GFN1-xTB (tight binding) run on ordered Hf0.25Ti0.75O2 (Immm), ε_biax = +0.75% in the (001) plane finished: hole effective mass m_h* harmonically averaged over directions = 0.815 m0, E_strained − E_unstrained = 1.239 meV/atom, average in-plane stress (tensile positive) = 2.694 GPa
DFT-PBE run on Hf3ZrS8 (Pmm2) finished: electron band mass = 0.48 m0
DFT-PBE run on CaBe2Ge2-type LaIr2Si2, uniaxially strained by -1% along [001] finished: mean atomic volume = 17.7 Å³/atom; vs measured: unstrained LaIr2Si2 (I4/mmm): volume 17.18 Å³/atom (diffraction)
PET-MAD-S 1.6 (machine-learned potential) run on Cd2SSe, sheet finished: mean 2D Young's modulus = 65.82 N/m
hybrid DFT (HSE06) run on CuF2, sheet, on the lattice of AgF2 (remark: doubtful: this k-mesh is coarse for a metal) finished: ionization potential (IP) = 9.32 eV
B3LYP run on La2YLuO6 (P3m1), ε_biax = -0.75% in the (0001) plane finished: calculated E_g^dir = 6.235 eV
PET-OMat-S (machine-learned potential) run on ordered SnS0.5Se0.5, freestanding sheet finished: mean 2D Young's modulus = 27.15 N/m
PET-OMat-S (machine-learned potential) run on Cd4SSe2Te (P3m1) finished: enthalpy of formation = -0.57 eV/atom